First-principles data

1. orthorhombic germanium monosulfide (Pnma, no. 62), isolated sheet, 3-layer-thick film: LDA electron affinity 3.80 eV; vs observed: GeS (Pnma): electron affinity 4.11 eV (photoemission ionisation energy minus band gap)
2. GaTlPAs (Pmm2, no. 25): PBEsol calculated gap between filled and empty levels 0.000 eV
3. TaC, (001) film, about 11 Å thick, with Hf for the outermost Ta: revPBE density of states within about 0.2 eV of the Fermi level 0.312 states/eV per atom
4. titanium dioxide (TiO2) (P3221, no. 154): rigid-ion Morse (force field) volume 19.2 Å³/atom; vs observed: TiO2 (P42/mnm): volume 10.41 Å³/atom (diffraction)
5. TaTiSi4 (110) (F222, no. 22), d_slab = 6.2 Å: r2SCAN work function 4.23 eV
6. NiPt2Co (Pmmm, no. 47): PET-OMat-S (machine-learned potential) shear modulus (Hill average) 94.01 GPa, Young's modulus (Hill average) 242.0 GPa, Poisson's ratio (Hill average) 0.287, longitudinal speed of sound in a polycrystal 4.469 km/s, transverse speed of sound in a polycrystal 2.442 km/s, elastic Debye temperature 341.6 K
7. Tl2KCsO2 (P-1, no. 2): PBEsol energy of formation -0.97 eV/atom
8. SnSSe (P3m1, no. 156), Al_{Sn} (next to 6 S), substitution level 1/8: r2SCAN+rVV10 lattice constant a 3.738 Å, lattice constant c 11.73 Å, mean distance from the doped site to its 6 nearest neighbours 2.486 Å, change in volume per atom -4.382 %
9. GeZrO4 (010) (P21/m, no. 11), d_slab = 5.6 Å: PBE electron affinity 3.56 eV
10. boron nitride (BN) (P-6m2, no. 187), isolated sheet, 4-layer-thick film: PBE calculated smallest direct gap 4.423 eV; vs observed: BN (hexagonal (h-BN), P63/mmc): smallest direct gap 6.4 eV (film, 300 K, photocurrent spectroscopy)
11. TiZrSe2Te2 (Pm, no. 6): PBE+D3(BJ) lattice constant a 6.251 Å, lattice constant b 3.676 Å, lattice constant c 6.407 Å, density 6.229 g/cm³, mean distance to the nearest neighbour 2.648 Å, β of the conventional cell 90.25 °
12. CdZrN2 (R-3m): PBEsol mean electron mass 0.86 m_e